MnCoB$_2$ (manganese cobalt boride) (space group Amm2) by GGA-PBE -> volume 8 Å³/atom
Sn-Bi compound Sn$_3$Bi$_2$ (space group Pn$\bar{3}$m) by GGA-PBEsol -> density 6.878 g/cm³, mean distance to the nearest neighbour 3.119 Å, lattice constant a 7.203 Å, mean distance from the Sn site to its 4 nearest neighbours 3.119 Å
ordered VS$_{0.5}$Se$_{1.5}$ (space group P3m1) by PBE+D3(BJ) -> density 5.534 g/cm³, mean distance to the nearest neighbour 2.435 Å, lattice constant a 3.255 Å, lattice constant c 12.12 Å, mean distance from the V site to its 6 nearest neighbours 2.448 Å
Ti$_3$HfSi$_2$Ge$_2$ (space group Pm), +1% uniaxial deformation along [100] by PET-OMAD-S (machine-learned potential) -> energy relative to the unstrained cell 1.174 meV/atom, uniaxial stress, positive in tension 2.361 GPa
orthorhombic tridymite (silica) (space group C222$_1$), +0.8% uniaxial deformation along [100] by non-SCC DFTB (tight binding) -> energy relative to the unstrained cell 0.123 meV/atom, uniaxial stress, positive in tension 0.349 GPa
ZrMo$_5$N$_6$ (zirconium molybdenum nitride) (space group C2/m) by r²SCAN -> density of states within about 0.4 eV of the Fermi level 0.369 states/eV per atom
palladium disulfide (space group Pbca), ε$_{biax}$ = +1.6% in the (010) plane by PBE+D3(BJ) -> lattice constant a 5.598 Å, lattice constant b 5.551 Å, lattice constant c 7.231 Å, density 5.040 g/cm³, mean distance to the nearest neighbour 2.166 Å, shortest distance from Pd to its first shell of neighbours 2.331 Å; vs experiment: PdS2 (Pbca): a = 5.46, b = 5.541, c = 7.531 Å (powder, on the paper's own axes); unstrained PdS2 (Pbca): density = 4.75 g/cm³
Na2BiAsSnS6 (space group P3) by r²SCAN -> energy of formation -0.7 eV/atom